crystal; space group; system; method; remark; result; experiment
B20 cobalt monosilicide; -; +3% (001) biaxial strain; PBE0; doubtful: the step to a band edge, which was taken from another method's bands, may not hold here; theoretical band gap 0.78 eV; -
VWS₂Te₂; -; isolated sheet, in-plane strain: -1.5%, biaxial; r²SCAN; doubtful; work function 4.56 eV; -
SnHgSTe; Pmm2; -; LDA; -; lowest optical phonon at the zone centre (negative if imaginary) 42.39 cm⁻¹; -
V12AlSn3; Pmmm; at 10 GPa; PET-OMat-S (machine-learned potential); -; volume 14.1 Å³ per atom; -
copper bismuth oxide (CuBiO₃); R-3c, #167; -; PBE; -; "density 7.780 g/cm³; mean distance to the nearest neighbour 1.964 Å; lattice constant a 5.580 Å; lattice constant c 15.22 Å; mean distance from the Cu site to its 3 nearest neighbours 1.896 Å"; -
Hf2NS; Pmm2; -; MACE-MPA-0 (machine-learned potential); -; "shear modulus (Hill average) 86.44 GPa; Young's modulus (Hill average) 224.3 GPa; Poisson's ratio (Hill average) 0.297; longitudinal speed of sound in a polycrystal 5.139 km/s; transverse speed of sound in a polycrystal 2.761 km/s; elastic Debye temperature 374.2 K"; -
ordered Ga₀.₅Al₀.₅As₀.₅Sb₀.₅; R3m, #160; -; PBE; -; theoretical smallest direct gap 0.234 eV; -
thallium tantalum sulfide (TlTaS₃); Pnma, #62; under uniaxial strain of +2.25% in the [100] direction; PET-OMat-S (machine-learned potential); -; volume 24.8 Å³ per atom; unstrained TlTaS3 (Pnma): volume = 22.97 Å³/atom (diffraction)
Al₂GaBP₄; Pm, #6; -; HSE03; -; theoretical band gap 1.38 eV; -
Zr₆CN₅; C2/m, #12; +1% (010) biaxial strain; PET-MAD-S 1.6 (machine-learned potential); -; volume 12.5 Å³ per atom; -
willemite-II silicon nitride; -; (110) biaxial strain, ε_∥ = -4.5%, ε_⊥ = 0; GLLB-SC; -; theoretical smallest direct gap 6.824 eV; unstrained Si3N4 (c (cubic), Fd-3m): band gap = 4.8 eV
Au₂In₆Sn intermetallic; P-3m1, #164; P3m1 atomic arrangement with 17% mixed pairs; PBEsol; -; volume 25.3 Å³ per atom; -
GeSi₅; Cm, #8; (001) biaxial strain, ε_∥ = +2.4%, ε_⊥ = 0; PET-OMAD-S (machine-learned potential); -; "energy relative to the unstrained cell 14.75 meV/atom; mean in-plane stress, positive in tension 4.233 GPa"; -
B₄N₃P; Cm, #8; -; PET-OMat-S (machine-learned potential); -; elastic Debye temperature 1434 K; -
wurtzite SiGe; P63mc; at 4 GPa; HSE06@PBE; -; theoretical smallest direct gap 1.308 eV; -
ordered MnSe₀.₅Te₀.₅; P-6m2, #187; +0.8% (0001) biaxial strain; r²SCAN; -; theoretical smallest direct gap 1.204 eV; MnSe0.5Te0.5 (alloy, P63mc): band gap = 2.7 eV (film, UV-visible optical transmission)